Computed values

Crystal, Space group, Functional, Reuss-averaged bulk modulus B_R at 300 K (ML potential) [GPa], experiment
rhombohedral MoVInO7, "R3, No. 146", "PET-MAD, Reuss's bound at 300 K (on a structure that the potential relaxed and DFT didn't)", 15, -
hexagonal Al3Ca2Li, "P63/mmc, No. 194", "PET-OMat, Reuss's bound at 300 K (on a structure that the potential relaxed and DFT didn't)", 33, -
monoclinic TiBa2OF6, "Cc, No. 9", "a learned potential, Reuss's bound at 300 K, on a structure that the potential relaxed and DFT didn't", 58.5, -
cubic RhPSe, "P213, No. 198", "a learned potential, Reuss's bound at 300 K, on a structure that the potential relaxed and DFT didn't", 166.1, -
rhombohedral GaBO3, "R-3c, No. 167", "PET-OMAD, Reuss's bound at 300 K (on a structure that the potential relaxed and DFT didn't)", 191, -
cubic VCu4SCl6, "F-43m, No. 216", "PET-OMat, Reuss's bound at 300 K, on a structure that the potential relaxed and DFT didn't", 43.1, -
hexagonal Ru3Pa3Th4, "P63mc, No. 186", "PET-OMat, Reuss's bound at 300 K, on a structure that the potential relaxed and DFT didn't", 69.3, -
orthorhombic CrAsO4, "Cmmm, No. 65", "PET-OMat, Reuss's bound at 300 K (on a structure that the potential relaxed and DFT didn't)", 182, -
Mg(BF4)I, P42/ncm, "a learned potential, Reuss's bound at 300 K, on a structure that the potential relaxed and DFT didn't", 31.9, -
hexagonal AgBaP, "P63/mmc, No. 194", "a learned potential, Reuss's bound at 300 K, on a structure that the potential relaxed and DFT didn't", 55.1, -
HfTiO4, P2/c, "PET-OMAD, Reuss's bound at 300 K (on a structure that the potential relaxed and DFT didn't)", 174, "HfTiO4 (columbite-type (alpha-PbO2), disordered cations, Pbcn): bulk modulus 147 GPa (ceramic, 300 K, high-pressure x-ray diffraction)"
Cr2WO6, P-31m, "a learned potential, Reuss's bound at 300 K, on a structure that the potential relaxed and DFT didn't", 257, -
tetragonal BaCs2Br4, "I-42d, No. 122", "a learned potential, Reuss's bound at 300 K, on a structure that the potential relaxed and DFT didn't", 17.5, -
Cs2AsF5, I4mm, "a learned potential, Reuss's bound at 300 K, on a structure that the potential relaxed and DFT didn't", 14.5, -
monoclinic PbBa8Ge3, "Pm, No. 6", "PET-OMAD, Reuss's bound at 300 K (on a structure that the potential relaxed and DFT didn't)", 20, -
hexagonal MnO, "P63/mmc, No. 194", "PET-OMat, Reuss's bound at 300 K (on a structure that the potential relaxed and DFT didn't)", 134, "MnO (Fm-3m): bulk modulus 146.7 GPa (300 K, isothermal, from adiabatic modulus)"
tetragonal Bi2Th, "P4/nmm, No. 129", "PET-OMat, Reuss's bound at 300 K, on a structure that the potential relaxed and DFT didn't", 59.8, -
orthorhombic Ti2BiKO6, "Pmm2, No. 25", "PET-MAD, Reuss's bound at 300 K (on a structure that the potential relaxed and DFT didn't)", 37, -
MnSnO4, P2/c, "PET-OMat, Reuss's bound at 300 K (on a structure that the potential relaxed and DFT didn't)", 162, -
cubic Tl3Lu, "Pm-3m, No. 221", "PET-MAD, Reuss's bound at 300 K (on a structure that the potential relaxed and DFT didn't)", 49, -
hexagonal Mg3BN3, "P63/m, No. 176", "a learned potential, Reuss's bound at 300 K, on a structure that the potential relaxed and DFT didn't", 94.5, -
rhombohedral La3Cs2SbTe4, "R-3m, No. 166", "a learned potential, Reuss's bound at 300 K, on a structure that the potential relaxed and DFT didn't", 31.4, -
monoclinic DyLi3S3, "Pm, No. 6", "a learned potential, Reuss's bound at 300 K, on a structure that the potential relaxed and DFT didn't", 34.9, -